Simulation summary

In experiments on C2N2S (Pbca), the volume is 18.88 Å³/atom (diffraction). We ran r²SCAN+D3(BJ) on C$_2$N$_2$S in Pbca and found that its V/N is 16.9 Å³/atom.
When Lu$_3$RhO in R-3c is calculated with r2SCAN meta-GGA, the V/N is 18.8 Å³/atom.
We ran MACE-MPA-0 (machine-learned potential) on K$_2$CAs$_2$ in C2/m and found that its V/N is 31.3 Å³/atom.
When Pt7Co in I4/mmm is calculated with DFT-LDA (remark: not the ground state), the V/N is 14.3 Å³/atom.
When Pb$_3$ZrNb$_2$O$_9$ in Cm is calculated with r2SCAN meta-GGA, the V/N is 13.8 Å³/atom.
We ran DFT (PBEsol) on Mn$_3$Pd$_2$Ni in Imma and found that its V/N is 13.6 Å³/atom.
When ZrIr$_2$Si in Cmcm (-2.25% biaxial strain in the (010) plane) is calculated with DFT (PBEsol), the V/N is 15.0 Å³/atom.
We ran MACE-MPA-0 (machine-learned potential) on Au$_2$In in C2/m and found that its V/N is 20.0 Å³/atom.
We ran rev-vdW-DF2 on Mg$_3$Sn$_2$ZnO$_6$ in P4mm (at 3 GPa) and found that its V/N is 14.5 Å³/atom.
In the lab, Ta (P-421m) shows a volume of 18.41 Å³/atom (diffraction). When A15 tantalum is calculated with AM05, the V/N is 18.1 Å³/atom.
When Cd2Hg3S2Te3 in Imm2 (at 4.5 GPa) is calculated with PET-OMat-S (machine-learned potential), the V/N is 24.2 Å³/atom.
Experimentally, MnSe (P63mc) has a volume of 24.70 Å³/atom (diffraction). We ran r2SCAN meta-GGA on MnSe (manganese selenide) in P6$_3$mc (remark: not the ground state) and found that its V/N is 26.0 Å³/atom.
We ran MACE-MPA-0 (machine-learned potential) on CsRbIrCl$_4$Br$_2$ in I-4m2 (+1.2% biaxial strain in the (001) plane) and found that its V/N is 33.7 Å³/atom.
When AuCuBi$_2$O$_2$S$_2$ in P-4m2 is calculated with r²SCAN+D3(BJ), the V/N is 16.7 Å³/atom.
We ran r2SCAN meta-GGA on CoPtGeSi in Pmc21 and found that its V/N is 13.8 Å³/atom.
When Ca2LaYCu2Se6 in Pm is calculated with SevenNet-l3i5 (machine-learned potential), the V/N is 25.4 Å³/atom.
We ran PET-OMat-S (machine-learned potential) on stannite Cu2ZnGeS4 in I-42m (+2% uniaxial strain along [001]) and found that its V/N is 19.1 Å³/atom.
We ran r2SCAN meta-GGA on LiMg$_3$Hf$_4$Co$_6$ in Pm and found that its V/N is 15.6 Å³/atom.
When La$_2$SnBr$_2$ in R-3m is calculated with r²SCAN+D3(BJ), the V/N is 35.9 Å³/atom.
We ran PET-MAD-S 1.6 (machine-learned potential) on Ge2W in I4/mmm and found that its V/N is 15.0 Å³/atom.
In experiments on Al (Fm-3m), the volume is 16.41 Å³/atom (diffraction). When hcp aluminum in P6$_3$/mmc is calculated with PET-OMat-S (machine-learned potential), the V/N is 16.5 Å³/atom.
We ran HSE06 hybrid DFT on CrRuPd$_6$ in P4/mmm (remark: doubtful) and found that its V/N is 15.0 Å³/atom.
We ran HSE06 hybrid DFT on MgZnIn4Se8 in R3m and found that its V/N is 25.6 Å³/atom.
We ran DFT (PBEsol) on Ag$_2$HgGeTe$_2$S$_2$ in C2 and found that its V/N is 26.6 Å³/atom.
When Mg$_5$Se$_4$Te in R3m is calculated with DFT (PBEsol), the V/N is 27.5 Å³/atom.
We ran MACE-MPA-0 (machine-learned potential) on Ni3Si in Pm-3m and found that its V/N is 10.8 Å³/atom.
We ran DFT (PBEsol) on SrMg$_4$O$_5$ in C2/m and found that its V/N is 11.2 Å³/atom.
As measured, Ni3Se4 (C2/m) has a volume of 16.79 Å³/atom (diffraction). We ran DFT (PBEsol) on wilkmanite (trinickel tetraselenide) in C2/m and found that its V/N is 16.0 Å³/atom.
We ran MEAM (force field) on MnNi$_2$ in P2$_1$/m (-1.5% uniaxial strain along [100]) and found that its V/N is 11.4 Å³/atom.
When ScTiNi in Pnma is calculated with OFR2, the V/N is 16.5 Å³/atom.
When RePt2SSe5 in P3m1 is calculated with BEEF-vdW (remark: doubtful: it relaxed to a cell whose proportions differ from the given one's by over 8%), the V/N is 23.0 Å³/atom.
When Ni$_9$Al$_2$Si in P4/mmm (at 1.5 GPa) is calculated with r2SCAN meta-GGA, the V/N is 10.7 Å³/atom.